Calculated properties

formula  symmetry  system  method  volume per atom [Å³/atom]  lab value
ScCr2Ga  I4/mmm  -  r2SCAN+rVV10  16.2  -
CsLiBaH4  I4mm  -  r²SCAN  19.2  -
orthorhombic Ca5Lu3Ni4  Pmm2, orthorhombic  -  r²SCAN  26.9  -
triclinic Al3BS6  P1, triclinic  -  r²SCAN  19.8  -
Cs2KIrBr6  Fm-3m  -  r²SCAN  35.3  -
CoGe  P-62m  -  r²SCAN  13.5  -
trigonal C2CsPdRb  P3m1, trigonal  -  r2SCAN+rVV10  27.3  -
Hg(NH2)Cl  Pmma  -  vdW-DF3-opt2  15.1  -
trigonal Rb2SnF6 (rubidium hexafluorostannate(IV))  P-3m1, trigonal  -  r²SCAN  16.8  -
orthorhombic Al2NaNi  Cmcm, orthorhombic  NSP calculation  r²SCAN  19.1  -
orthorhombic Ag2ClGaS2  Cmc2_1, orthorhombic  -  r2SCAN+rVV10  21.8  -
ThCr2Si2-type BaP2Zn2  -  -  HSE  21.5  volume 21.37 Å³/atom (diffraction)
rhombohedral ClErO  R-3m, rhombohedral  -  r2SCAN+rVV10  18.5  -
tetragonal Bi2CaNi2Zr  I-42d, tetragonal  -  r2SCAN+rVV10  21.1  -
SbSeI  Pnma  -  optB86b-vdW  31.7  volume 31.15 Å³/atom (diffraction)
monoclinic GaN3SiZn  Cc, monoclinic  -  HSE  10.7  -